Simulation summary

| Formula | Space group | System | experiment | Theory | Remark | Result |
|---|---|---|---|---|---|---|
| Ca3AuAl3Ge2 | P-62m, hexagonal | - | - | DFT (PBEsol) | - | lowest zone-centre optic mode frequency (negative when imaginary) 89.16 cm-1 |
| Ti6In2O | P-3m1, trigonal | - | - | HSE06 hybrid DFT | - | DOS near EF (about ±0.2 eV) 0.498 states/eV per atom |
| YAlO2S | P4mm, tetragonal | - | - | HSE06 hybrid DFT | - | a 3.643 Å; unit-cell parameter c 5.467 Å; D_calc 4.117 g/cm3; average nearest-neighbor distance ⟨dNN⟩ 2.047 Å; average distance from Al to its 4 nearest neighbors 1.895 Å |
| Cd2SrBr6 | P-62m, hexagonal | - | - | vdW-DF3-opt1 | doubtful: the cell is unstable against strain in DFT | elastic constant C11 -42.26 GPa; elastic constant C12 133.8 GPa; elastic constant C13 24.97 GPa; elastic constant C33 41.53 GPa; elastic constant C44 12.98 GPa |
| CdHg3STe3 | Amm2 | - | - | r2SCAN meta-GGA | - | distance from S to its farthest first-shell neighbor 2.637 Å |
| CdZn3O4 | P-4m2 | - | - | DFT (PBEsol) | - | volume 12.7 Å³ per atom |
| Ba2Cu3Se5 | Cmmm, orthorhombic | - | - | vdW-DF-cx | - | volume 27.1 Å³ per atom |
| Ta2NbW3C3 | P3m1, trigonal | - | - | r2SCAN+D3(BJ)-ATM | - | DOS near EF (about ±0.2 eV) 0.317 states/eV per atom |
| ordered Mo0.75W0.25N | P-6m2, hexagonal | - | - | DFT (PBEsol) | - | volume 9.9 Å³ per atom |
| SrNbNO2 | I4cm, tetragonal | +0.5% uniaxial strain along [110] | - | DFT (PBEsol) | - | volume 13.1 Å³ per atom |
| ordered Sr0.5Ca0.5Se3 | P-4, tetragonal | - | - | r2SCAN+SOC | - | computed lowest direct bandgap 1.439 eV |
| Ba2CdGa2O6 | C2/m, monoclinic | - | - | HISS | doubtful | hole effective mass mh* harmonically averaged over directions 1.196 m0 |
| ordered In0.2Ga0.8Sb0.6P0.4 | Imm2, orthorhombic | - | - | PET-MAD-S 1.6+D3(BJ) (machine-learned potential) | - | longitudinal wave velocity of the polycrystalline aggregate 4.421 km/s; S-wave velocity of the polycrystalline material 2.525 km/s; Debye temperature derived from elastic moduli 282.6 K |
| Rb2InBiI6 | R-3, rhombohedral | -2.4% biaxial strain in the (11-20) plane | - | PET-MAD-S 1.6 (machine-learned potential) | - | volume 46.3 Å³ per atom |
| Li2HfF6 | P-31m, trigonal | - | - | DFT-LDA | doubtful: it includes the strain energy of another functional's geometry | formation energy per atom -3.65 eV atom⁻¹ |
| B19 MoIr | Pmma | -1% uniaxial strain along [001] | - | DFT (PBEsol) | - | lowest zone-centre optic mode frequency (negative when imaginary) 107.7 cm-1 |
| TiIr5 | Cmmm, orthorhombic | - | - | DFT (PBEsol) | - | formation energy per atom -0.46 eV atom⁻¹ |
| Ta4N3 | I4/mmm, tetragonal | - | - | DFT (PBEsol) | - | basal-plane ρe-ph at room temperature 23.00 μΩ cm; phonon contribution to the c-axis resistivity at room temperature 29.64 μΩ cm; λep 0.692; electron mean free path at room temperature 4.717 nm |
| ZnSnS3 | R-3 | - | - | r2SCAN meta-GGA | - | lowest zone-centre optic mode frequency (negative when imaginary) 73.23 cm-1; ⟨ε∞⟩ 6.553; long-wavelength index of refraction (isotropic average) 2.560 |
| L21 FeCo2Ga | - | +0.75% uniaxial strain along [111] | - | HSE06 hybrid DFT | - | lowest zone-centre optic mode frequency (negative when imaginary) 194.2 cm-1 |
| HfCo2ZnGe2 | P-3m1, trigonal | - | - | MACE-MPA-0 (machine-learned potential) | - | lowest zone-centre optic mode frequency (negative when imaginary) 84.66 cm-1 |
| InAlSb2 | Pmm2 | - | - | DFT (PBEsol) | - | computed lowest direct bandgap 0.459 eV |
| hexagonal perovskite Ba5Ta4O15 | - | +0.8% uniaxial strain along [1-100] | unstrained Ba5Ta4O15 (P-3m1): a = 5.789, c = 11.82 Å (298 K, diffraction) | HSE06 hybrid DFT | - | a 5.822 Å; unit-cell parameter c 11.84 Å; D_calc 7.929 g/cm3; average nearest-neighbor distance ⟨dNN⟩ 2.090 Å; shortest center-to-vertex distance in the Ta coordination polyhedron 1.846 Å; distance from Ta to its farthest first-shell neighbor 2.085 Å |
| L21 MnCo2Sn | - | -1.5% uniaxial strain along [110] | unstrained MnCo2Sn (Fm-3m): volume = 13.57 Å³/atom (diffraction) | r2SCAN+rVV10 | - | volume 12.9 Å³ per atom |
| HfRu3B | Pm-3m, cubic | - | - | mBEEF | - | DOS near EF (about ±0.2 eV) 0.381 states/eV per atom |
| CaTiV2O8 | I-4m2, tetragonal | on the lattice of CaZrV2O8 | - | DFT (PBEsol) | doubtful: two programs disagree under PBEsol | lowest zone-centre optic mode frequency (negative when imaginary) -102.5 cm-1 |
| TiIrRhGa | F-43m, cubic | - | - | DFT (PBEsol) | - | volume 14.0 Å³ per atom |
| Ca2AgPt3 | R-3m, rhombohedral | - | - | DFT (PBEsol) | - | elastic constant C33 205.7 GPa; elastic constant C44 43.75 GPa; polycrystalline Poisson's ratio ν (Hill average) 0.310; longitudinal wave velocity of the polycrystalline aggregate 4.220 km/s; S-wave velocity of the polycrystalline material 2.216 km/s; Debye temperature derived from elastic moduli 277.3 K |
| Cs2SnCl5I | I4mm, tetragonal | - | - | DFT (PBEsol) | - | Debye temperature derived from elastic moduli 128.0 K |
| Pt2FePd5 | I4/mmm, tetragonal | - | - | EAM (force field) | - | Voigt–Reuss–Hill shear modulus 66.21 GPa; Hill-averaged Young's modulus 181.8 GPa; highest zone-center phonon frequency of the computed cell 236.9 cm-1; E_mix (ref. PtPd3 and PtFe3, both Pm-3m) -23.92 meV atom⁻¹; polycrystalline Poisson's ratio ν (Hill average) 0.373; longitudinal wave velocity of the polycrystalline aggregate 4.786 km/s |
| ordered Mg0.75Zn0.25ZrBi | I4mm, tetragonal | - | - | r2SCAN+SOC | - | volume 24.1 Å³ per atom |
| ordered Cs0.75K0.25H | Pm-3m, cubic | - | - | DFT (PBEsol) | - | formation energy per atom -0.18 eV atom⁻¹ |